Calculated properties

With PBE, we obtain for intermetallic Ni3Au3Sn2 in Pm, no. 6 (remark: doubtful: it includes the strain energy of another functional's geometry) an E_form of 0.01 eV/atom. Calculations on InGa3P4 (indium gallium phosphide) in Cm, no. 8 (under biaxial strain of +3.6% in the (100) plane) with PET-MAD-S 1.6 (machine-learned potential) yield an elastic strain energy of 27.24 meV per atom and a mean in-plane stress (negative in compression) of 5.393 GPa. Calculations on V2NbTa2C5 (vanadium niobium tantalum carbide) in Immm, no. 71 (uniaxial [010] strain of +2.4%) with PBE yield a cell volume per atom of 10.6 Å^3/atom. With HSE06, we obtain for PbGe2C3 in P3m1, no. 156 (remark: doubtful: the pseudopotential, basis or grid may have caused an error) a calculated energy gap of 1.74 eV. Calculations on Ta2NbPO2 in Pm, no. 6 with SevenNet-l3i5 (machine-learned potential) (remark: doubtful: it relaxed to a cell whose proportions differ from the given one's by over 8%) yield an E_form of -1.31 eV/atom. With PBEsol, we obtain for L12 MnPt3 in Pm-3m, no. 221 a cell volume per atom of 14.6 Å^3/atom. As measured, MnPt3 (Pm-3m) has a volume of 14.80 Å³/atom (diffraction). With PET-OMAD-S (machine-learned potential), we obtain for In2PBi in R3m, no. 160 a cell volume per atom of 31.1 Å^3/atom. Calculations on rutile-type IrO2 with optB88-vdW yield a density of states within about 0.2 eV of the Fermi energy of 0.498 states/eV per atom. With PBEsol, we obtain for Al2AsSb in Cm, no. 8 (Cm ordered phase, 50% dissimilar pairs) an E_form of -0.23 eV/atom. With PBEsol, we obtain for Pb5C3 (lead carbide) in Pmm2, no. 25 an E_form of 1.30 eV/atom. With SevenNet-l3i5 (machine-learned potential), we obtain for intermetallic NiCoPt6 in P4mm, no. 99 (remark: not the ground state) an E_form of -0.07 eV/atom. With MACE-MPA-0 (machine-learned potential), we obtain for intermetallic Ta6Co7 in R-3m, no. 166 a G_Hill of 77.12 GPa, a VRH Young's modulus of 207.3 GPa, a C11 of 324.0 GPa, a C12 of 161.6 GPa, a C13 of 164.0 GPa and a C33 of 368.4 GPa. Calculations on Ba2RuSnO6 in P4/mmm with PBE (remark: not the ground state; doubtful) yield a spin polarization near the Fermi level of -31.78 % and a highest spin moment of any atom of 1.365 μB. Calculations on LiAsBr4 in C2/m, no. 12 with r²SCAN+D3(BJ) yield a G_Hill of 10.48 GPa, a VRH Young's modulus of 26.29 GPa and a Poisson's ratio ν_H in the Hill approximation of 0.254. Calculations on Al2CS in R3m, no. 160 (uniaxial [1-100] strain of +0.5%) with PBE yield a calculated energy gap of 0.90 eV. Calculations on a nanosheet of VSeTe (+3% in-plane uniaxial strain perpendicular to the shortest lattice vector, other dimensions fixed) with SevenNet-l3i5 (machine-learned potential) yield an elastic strain energy of 5.594 meV per atom and a 2D uniaxial stress σ (positive in tension) of 1.686 N/m.